DFT results

According to vdW-DF3-opt2, AlVTe2O8 [P21/c, No. 14] has an a-axis lattice constant of 7.844 Å, a unit-cell parameter b of 4.826 Å, a length of lattice vector c of 17.581 Å and a crystallographic angle β of 113.26 degrees. In the lab, AlVTe2O8 (P21/c) shows a = 7.935 Å (298 K, X-ray diffraction, on the paper's own axes). At the rVV10 level, AlB2-type yttrium diboride shows an a-axis lattice constant of 3.299 Å and a length of lattice vector c of 3.886 Å. In experiments on it, a = 3.304, c = 3.843 Å (polycrystal, X-ray diffraction). According to vdW-DF3-opt2, body-centered cubic rubidium has an a-axis lattice constant of 5.513 Å. In the lab, it shows a = 5.7 Å (bcc). According to HSE06, BaCuB2O5 [C2] has an a-axis lattice constant of 6.462 Å, a unit-cell parameter b of 9.180 Å, a length of lattice vector c of 4.066 Å and a crystallographic angle β of 96.28 degrees. In experiments on it, a = 6.485, b = 9.165, c = 3.971 Å (on the paper's own axes). According to PBEsol, BaY2ZnO5 [Pnma, No. 62] has an a-axis lattice constant of 12.245 Å, a unit-cell parameter b of 5.670 Å and a length of lattice vector c of 7.028 Å. When BaY2ZnO5 (Pnma) is measured, a = 7.07, b = 12.337, c = 5.709 Å (orthorhombic green phase (BaY2CuO5 type), (Pbnm setting, x-ray powder Rietveld refinement, on the paper's own axes). According to r²SCAN+D4, Ba5Nb4O15 [P-3m1, No. 164] has an a-axis lattice constant of 5.799 Å and a length of lattice vector c of 11.787 Å. In experiments on Ba5Nb4O15 (P-3m1), a = 5.795, c = 11.788 Å (293 K, powder X-ray diffraction). According to revPBE, L12 scandium trialuminide [Pm-3m, No. 221] has an a-axis lattice constant of 4.130 Å. As measured, ScAl3 (Pm-3m) has a = 4.106 Å (L12). According to optB88-vdW, bytízite (Cu3SbSe3) has an a-axis lattice constant of 7.974 Å, a unit-cell parameter b of 10.521 Å and a length of lattice vector c of 7.090 Å. Experiment gives it a = 7.981, b = 10.604, c = 6.834 Å (powder, X-ray diffraction, on the paper's own axes).